Simulation summary

MgCd3Te4 (space group Amm2) / r2SCAN+rVV10 / shear modulus G 13 GPa / tensile modulus 36 GPa
Tl2SeS (space group Fmmm) / r2SCAN+rVV10 / cell volume per atom 27.1 A^3/atom
Cs2CdZnAu2Te4 (space group C222, No. 21) / r2SCANh / calculated energy gap 2.54 eV
GaAl3N4 (space group P-4m2, No. 115) / hybrid DFT (HSE06) / calculated energy gap 4.45 eV; vs measured: Al0.75Ga0.25N (alloy, wurtzite, P63mc): band gap 5.25 eV (film, 300 K, deep-UV photoluminescence)
K2B2S5 (space group Aea2, No. 41) / hybrid DFT (HSE06) / ΔE_f -0.86 eV/atom
CaTiO2 (space group P6_3/mmc, No. 194) / hybrid DFT (HSE06) / ΔE_f -2.65 eV/atom
Ho3Sc2Al4 (space group P6_3/mcm, No. 193) / a learned potential, on a structure that the potential relaxed and DFT didn't / mean atomic volume of the structure optimised with a machine-learned potential and not with DFT 22.52 A^3/atom / energy of formation ΔE_f from a machine-learned interatomic potential at the geometry optimized with that potential rather than DFT -0.384 eV/atom / MLIP energy above competing phases (MLIP-relaxed structure, no DFT relaxation) 42 meV per atom
NaHoF4 (space group C2/m) / r2SCAN0 / ΔE_f -4.10 eV/atom; vs measured: NaHoF4 (alloy, P-6): formation enthalpy -2308 kJ/mol (298 K, oxide melt solution calorimetry)